Simulation summary

[r2SCAN+rVV10] Cu2As in No. 38, NSP calculation: density = 7.74 g/cm³, cohesive energy = 3.68 eV/atom, states at Fermi level = 0.37 per eV per atom
[r2SCAN+rVV10] LaGeP2 in No. 4: density = 5.09 g/cm³, energy above competing phases = 57 meV/atom
[r2SCAN+rVV10] LaHf3As4 in No. 55: volume = 21.7 Å³/atom
[r2SCAN+U] Li2SnV2O6 in No. 62: formation energy = -2.31 eV/atom
[DFT (r2SCAN)] ZrTiO4 in C2/m: shear modulus = 50 GPa, Young's modulus = 136 GPa; vs expt.: ZrTiO4 (alloy, Pbcn): Young's modulus = 161 GPa (impulse excitation on ceramics of several porosities)
[DFT (r2SCAN)] Lu2RuO5 in No. 8: formation energy = -2.76 eV/atom
[DFT (r2SCAN)] Gd2CrNiSi4 in Pmmn, (105) surface: surface energy = 1.44 J/m2
[DFT (r2SCAN)] BaY2SnSe6 in No. 189: volume = 33.4 Å³/atom
[hybrid DFT (HSE06)] RbCd2MnO4(OH)4 in P-1: calculated least direct gap = 1.51 eV, calculated band gap with spin-orbit coupling = 1.51 eV
[r2SCAN+rVV10] Cu2TaO4 in No. 62 (remark: the magnetic order is undecided): net magnetic moment = 0.14 μB/atom
[DFT (r2SCAN)] TaOsC in No. 129: density = 17.31 g/cm³, energy above competing phases = 147 meV/atom, cohesive energy = 8.21 eV/atom, states at Fermi level = 0.43 per eV per atom
[r2SCAN+rVV10] Zn3O2(CO3) in P2/m: volume = 9.9 Å³/atom
[r2SCAN+U] AgFeF5 in No. 15: density = 4.33 g/cm³, energy above competing phases = 19 meV/atom
[DFT (r2SCAN)] AgRuTaO5 in No. 14: formation energy = -1.80 eV/atom
[r2SCAN+U] Cu5FeRh6O13 in P-6m2 (remark: the magnetic order is undecided): largest atomic moment = 3.63 μB, magnetisation = 0.00 T
[DFT (r2SCAN)] BaTiAs2 in P21/m: density = 5.12 g/cm³, energy above competing phases = 94 meV/atom, cohesive energy = 4.22 eV/atom
[the RPA on the volume (on r2SCAN's orbitals)] Ca4HfSi4O14·5H2O in No. 1: volume by the RPA = 10.11 Å³ per atom
[DFT (r2SCAN)] MgGa2GeO6 in No. 15: volume = 10.6 Å³/atom
[r2SCAN+rVV10] HgReCl6 in No. 163: density = 4.71 g/cm³, energy above competing phases = 6 meV/atom, cohesive energy = 2.96 eV/atom
[DFT (r2SCAN)] Al3O4 in No. 15: density = 3.67 g/cm³, energy above competing phases = 63 meV/atom, cohesive energy = 6.25 eV/atom, states at Fermi level = 0.03 per eV per atom
[HSE06+D3] Sc2VTe5 in No. 12: volume = 27.0 Å³/atom
[r2SCAN+U] BeNiScO4 in Pnma: calculated band gap = 0.49 eV
[r2SCAN+U] Na3Fe5O12 in No. 142: density = 3.93 g/cm³, energy above competing phases = 160 meV/atom, states at Fermi level = 0.26 per eV per atom
[an optimally tuned hybrid (PBE-based)] BaYAuTe3 in Cmcm: tuned share of exact exchange at short range = 33.8 %, spread of the Wannier function that it's tuned on = 3.22 Å²
[DFT (r2SCAN)] Cu2MoO5 in No. 2: density = 5.75 g/cm³, cohesive energy = 4.84 eV/atom
[DFT (r2SCAN)] Cs2Se2O7 in No. 1: formation energy = -1.20 eV/atom
[DFT (r2SCAN)] Mg6TcO8 in No. 225: largest atomic moment = 1.71 μB, magnetisation = 0.00 T, lead of parallel spins over the best other order = -10 meV per magnetic atom
[DFT (r2SCAN)] Er8Lu4C9 in No. 122, NSP calculation: volume = 16.2 Å³/atom
[DFT (r2SCAN)] LiCa3RuO6 in No. 167: bulk modulus = 114 GPa
[DFT (r2SCAN)] InTa3N6 in No. 73: volume = 12.1 Å³/atom
[DFT (r2SCAN)] ReMnGe2 in No. 14: formation energy = 0.02 eV/atom
[DFT (r2SCAN)] Mn2Te3 in No. 163: volume = 26.7 Å³/atom